DFT results

With DFT-PBE, we obtain for CsCoBr3 (space group P63/mmc) a calculated least direct gap of 0.56 eV.
With DFT-PBE, we obtain for TlMnZrF7 (space group Cmcm) a calculated least direct gap of 3.02 eV.
Calculations on RbNaLu2O4 (space group R-3m) with DFT-HSE06 yield a calculated least direct gap of 5.40 eV.
Calculations on Cs2Nb3Tc3S6 (space group Pm) with r2SCAN+rVV10 yield a calculated least direct gap of 0.70 eV.
With DFT-PBE, we obtain for Na3H(OH)2 (space group Ama2) a calculated least direct gap of 3.98 eV.
Calculations on ThZnAsN (space group P4/nmm) with DFT-HSE06 yield a calculated least direct gap of 1.00 eV.
Calculations on Ba2CaI6 (space group Fm-3m) with DFT-HSE06 yield a calculated least direct gap of 3.39 eV.
With HSEsol, we obtain for BiTh3Se4Cl (space group Pm) a calculated least direct gap of 0.30 eV and a density of 9.14 g/cm³.
Calculations on BaCuSeI (space group Cc) with DFT-HSE06 yield a calculated least direct gap of 2.95 eV.
With DFT-HSE06, we obtain for BaB2O3F2 (space group P31m) a calculated least direct gap of 9.04 eV.
Calculations on Rb3Ac2Ta3O12 (space group R3) with DFT-HSE06 yield a calculated least direct gap of 4.94 eV.
Calculations on K2AgAuCl6 (space group C2/m) with DFT-HSE06 yield a calculated least direct gap of 1.10 eV.
Calculations on CaUF6 (space group P21/m) with DFT-r2SCAN yield a calculated least direct gap of 1.09 eV.
Calculations on CsKGe2I6 (space group R3) with DFT-HSE06 yield a calculated least direct gap of 1.49 eV.
Calculations on AlSbF6 (space group R-3) with r2SCAN+rVV10 yield a calculated least direct gap of 5.06 eV.
Calculations on Tl2AgGaF6 (space group R-3m) with DFT-HSE06 yield a calculated least direct gap of 4.97 eV.
With DFT-HSE06, we obtain for BiOF (space group P-62m) a calculated least direct gap of 2.05 eV. Measurements on BiOF (P4/nmm) find a band gap of 3.4 eV.
With DFT-HSE06, we obtain for BaSrI3 (space group P3m1) a calculated least direct gap of 0.94 eV.
Calculations on RhTeI (space group R3m) with DFT-HSE06 yield a calculated least direct gap of 1.74 eV.
With r2SCAN+rVV10, we obtain for CoB2O3F2 (space group Cmc21) a calculated least direct gap of 1.99 eV.
With DFT-HSE06, we obtain for anhydrite (CaSO4) (space group Cmcm) a calculated least direct gap of 8.60 eV.
With DFT-HSE06, we obtain for K2NiCl6 (space group R-3m) a calculated least direct gap of 1.73 eV.
Calculations on Na3MnO4 (space group Pmn21) with r2SCAN+rVV10 yield a calculated least direct gap of 1.86 eV.
With r2SCANh, we obtain for cotunnite-type TiO2 (space group Pnma) a calculated least direct gap of 3.22 eV, a density of 5.21 g/cm³ and an energy above competing phases of 282 meV/atom. Experimentally, TiO2 (anatase, I41/amd) has a smallest direct gap of 3.98 eV (experiment quoted from earlier work). Experimentally, TiO2 (rutile, P42/mnm) has a density of 4.25 g/cm³ (synthetic).
Calculations on Na3AlAs2 (space group Ibam) with DFT-HSE06 yield a calculated least direct gap of 1.75 eV.
With HSE06+D3, we obtain for wulfenite (PbMoO4) a calculated least direct gap of 3.93 eV, a density of 6.96 g/cm³ and an energy above competing phases of -97 meV/atom. In experiments on PbMoO4 (I41/a), the density is 6950 kg/m³ (scheelite, 298 K).
With DFT-HSE06, we obtain for SrPa2O6 (space group C2/c) a calculated least direct gap of 4.71 eV and a density of 8.86 g/cm³.
With r2SCAN+U, we obtain for Bi2CoMnO6 (space group R3) a calculated least direct gap of 1.34 eV.
Calculations on Tm3AlS6 (space group R-3) with DFT-HSE06 (remark: 4f levels left out) yield a calculated least direct gap of 3.62 eV.
Calculations on alpha-SnS (space group Pnma) with DFT-HSE06 yield a calculated least direct gap of 1.48 eV. As measured, it has a smallest direct gap of 1.3 eV (orthorhombic, approximate).
With DFT-HSE06, we obtain for K2Ag(CN)2 (space group P-1) a calculated least direct gap of 3.22 eV.
With DFT-HSE06, we obtain for Pb2OF4 (space group C2/c) a calculated least direct gap of 2.33 eV.